First-principles data

r²SCAN gives As3Cl14Br (I4/m) a volume of 27.7 Å³ per atom.
vdW-DF-cx predicts that Cr6InP (Pm-3) has a volume of 12.3 Å³ per atom.
r²SCAN gives CuZn2GaTe4 (I-42m) a volume of 27.9 Å³ per atom.
GGA-PBEsol predicts that AlSn (P-6m2) has a volume of 21.9 Å³ per atom.
HSE gives GeO2 (C2/m) a volume of 21.9 Å³ per atom. When GeO2 (P42/mnm) is measured, the volume is 9.21 Å³/atom (diffraction).
r²SCAN predicts that Al4NPSb2 (R3m) has a volume of 22.0 Å³ per atom.
MACE-MPA-0 (machine-learned potential) gives Ta2SnO6 (C2/m) (-0.8% biaxial strain in the (001) plane) a volume of 14.8 Å³ per atom. Experiment gives unstrained Ta2SnO6 (Cc) a volume of 12.85 Å³/atom (diffraction).
r2SCAN+rVV10+SOC predicts that ordered SnTaTe0.25Se0.75 (I4mm) has a volume of 23.2 Å³ per atom.